We ran r2SCAN on BiMgRb (P4/nmm) and found that its effective mass of electrons is 0.10 m_0.
When Al2B3N5 (C2) (+3% biaxial strain in the (001) plane, other dimensions held) is calculated with PBEsol, the effective mass of electrons is 0.40 m_0.
When O9Pb3Ti2Zr (Pmm2) (+3% biaxial strain in the (100) plane, other dimensions held) is calculated with LDA, the calculated E_gap is 1.95 eV.
When ordered Zn0.5Cd0.5Se (P3m1) (+3.6% biaxial strain in the (0001) plane) is calculated with HSE06, the calculated E_gap is 1.64 eV. In experiments on unstrained Zn0.5Cd0.5Se (alloy, F-43m), the band gap is 2.1 eV (experimental value quoted from Adachi's 2009 compilation).
When CaTe3 (P4/mmm) is calculated with r2SCAN (remark: doubtful: it includes the strain energy of another functional's geometry), the E_f is -0.86 eV/atom.
We ran CHGNet 0.3.0 (machine-learned potential) on Co2HfSi (P4/mmm) (+0.5% uniaxial strain along [110]) (remark: doubtful: it relaxed to a cell whose proportions differ from the given one's by over 8%) and found that its E(ε) − E(0) is 0.114 meV/atom and its uniaxial stress (tension positive) is 0.552 GPa.
We ran PBE on PtS2Se2V (P3m1) and found that its calculated E_gap is 0.00 eV.
We ran PBE+D3(BJ) on PtS4Zr (P2/c) (at 1 GPa) and found that its calculated E_gap is 0.78 eV.
We ran PBE+D3(BJ) on NbSe4Sn (P-3m1) and found that its average volume per atom is 23.1 Å³/atom.
When Hf2O6PbSn (P4/mmm) is calculated with PBEsol (remark: doubtful), the effective mass of electrons is 0.25 m_0.
When corundum-type Ti2O3 (R-3c) (-0.5% biaxial strain in the (10-10) plane) is calculated with GFN1-xTB (tight binding), the near-Fermi-level density of states (DOS, window half-width ≈ 0.2 eV) is 1.774 states/eV per atom, the E(ε) − E(0) is 0.118 meV/atom and the average in-plane normal stress (+ tensile, − compressive) is -1.074 GPa.
We ran r2SCAN+rVV10 on InGaSe2 (P63mc) (-1.5% biaxial strain in the (0001) plane) (remark: without LO-TO splitting) and found that its top zone-centre optical mode is 276 1/cm.
When Li2TaNbO6 (C2) (+2.4% uniaxial strain along [010]) is calculated with HSE06@PBE, the calculated E_gap is 5.74 eV.
We ran revPBE on GePt3Si2Ti3 (P-6) (on the lattice of Ti3Co3GeSi2) and found that its near-Fermi-level density of states (DOS, window half-width ≈ 0.2 eV) is 0.558 states/eV per atom.
We ran PBE on divanadium pentasulfide (Cmmm) (started as Cmmm) and found that its E_f is -0.41 eV/atom.
We ran PBE+D3(BJ) on ordered MoS1.5Se0.5 (P3m1) (+3.6% uniaxial strain along [1-100], other dimensions held) and found that its mean nearest-neighbour distance is 2.427 Å, its smallest first-neighbour distance of sulfur is 2.402 Å and its longest S bond length in the first coordination shell is 2.438 Å.